Computed values

Au3Cu2Sn (R32, rhombohedral) by r2SCAN → ΔHf 0.05 eV per atom
HfPd5Zn (P4/mmm, tetragonal) by PET-OMat-S (machine-learned potential) → ΔHf -0.62 eV per atom
NiPt5Fe2 (I4/mmm, tetragonal) by BLYP → electronic density of states near the Fermi level (within about 0.2 eV) 1.103 states/eV per atom, near-EF spin polarization -52.87 %, largest on-site spin moment 3.085 μ_B
cubic NO2 (Im-3) by rev-vdW-DF2 → average volume per atom 12.8 A^3/atom; vs measured: volume = 12.94 Å³/atom (100 K, diffraction)
CsIBr2 (R-3m, rhombohedral) by HSE06 → ΔHf -1.12 eV per atom
Lu2PdAg (P4/mmm, tetragonal) by HSE03 → stiffness matrix element C33 115.2 GPa, stiffness matrix element C44 35.39 GPa, Poisson's ratio (Voigt–Reuss–Hill average) 0.313, polycrystalline longitudinal elastic wave velocity vl 3.483 km s⁻¹, vt (polycrystal) 1.818 km s⁻¹, Debye temperature from elastic constants 217.2 K
Ca5TeSe4 (Immm, orthorhombic), under 1 GPa by r2SCAN → min. optical phonon freq. at Γ (imag. as negative) 69.67 cm-1, relative permittivity εr (electronic contribution, averaged over directions) 5.314, isotropically averaged refractive index n(λ → ∞) 2.305
Cs3TaO8 (I-42m, tetragonal) by PET-OMAD-S (machine-learned potential) → K0 30 GPa
La6Al3GaGe2 (C2, monoclinic) by PET-MAD-S 1.6 (machine-learned potential) → vt (polycrystal) 2.020 km s⁻¹, Debye temperature from elastic constants 221.4 K
LaCuO2 (P63/mmc, hexagonal) by LDA (remark: doubtful: it includes the strain energy of another functional's geometry) → ΔHf -2.55 eV per atom
CaRh2GaSi (I4mm, tetragonal), under 5 GPa by r2SCAN → lattice parameter a 4.103 Å, c lattice constant 9.911 Å, calculated density 6.840 g/cm³, average nearest-neighbour interatomic distance 2.513 Å, shortest Rh–neighbor distance in the first coordination shell 2.323 Å, distance from rhodium to the furthest atom in its first coordination sphere 2.453 Å
SrAlZn2Si2 (P-3m1, trigonal) by HSE06 → average volume per atom 19.5 A^3/atom
AlB2-type HfB2 (P6/mmm), +0.75% biaxial strain in the (10-10) plane by OFR2 → average volume per atom 10.0 A^3/atom; vs measured: unstrained HfB2 (P6/mmm): volume = 9.90 Å³/atom (diffraction)
Cd6S2Se3Te (P3m1, trigonal) by r2SCAN → average volume per atom 28.7 A^3/atom
Li2ZrGeN2O2 (Pmm2) by PBEsol → average volume per atom 10.0 A^3/atom
VMo5Ge2 (P-4m2, tetragonal) by MACE-MPA-0 (machine-learned potential) → min. optical phonon freq. at Γ (imag. as negative) 113.4 cm-1
RhIrCu6 (P4/mmm, tetragonal) by PBEsol → min. optical phonon freq. at Γ (imag. as negative) 104.8 cm-1, ρab (phonon-limited, 300 K) 11.07 μΩ·cm, phonon-limited resistivity along the c axis at 300 K 11.49 μΩ·cm, λ 0.219, electronic mean free path ℓ at 300 K 8.677 nm
MgGe2O5 (Cmcm, orthorhombic) by HSE06 → theoretical VBM–CBM gap 4.37 eV
LaNiO4 (P-1, triclinic), +2% strain applied along the [001] axis by PBEsol+DMFT → largest long-lived d-shell local moment in the paramagnetic state 1.056 μ_B, largest instantaneous d-electron local moment 1.362 μ_B
Sr2YAgF8 (I4/mmm, tetragonal) by r2SCAN → ΔHf -3.80 eV per atom
ScNiF6 (R-3, rhombohedral), under 6 GPa by r2SCAN+rVV10 → largest on-site spin moment 2.245 μ_B
Pd4Zn2CdSn (P4/mmm, tetragonal) by GAM → average volume per atom 16.7 A^3/atom
K2AuCuTe2 (P-6m2) by MACE-MPA-0 (machine-learned potential) → Hill shear modulus 14.19 GPa, Young's modulus E in the Hill approximation 35.79 GPa, stiffness matrix element C11 79.97 GPa, stiffness matrix element C12 37.39 GPa, stiffness matrix element C13 5.18 GPa, stiffness matrix element C33 23.84 GPa
TiOs2Sn (Fm-3m), on the lattice of TiOs2Ge by r2SCAN (remark: without LO-TO splitting) → top zone-centre optical mode 278 cm-1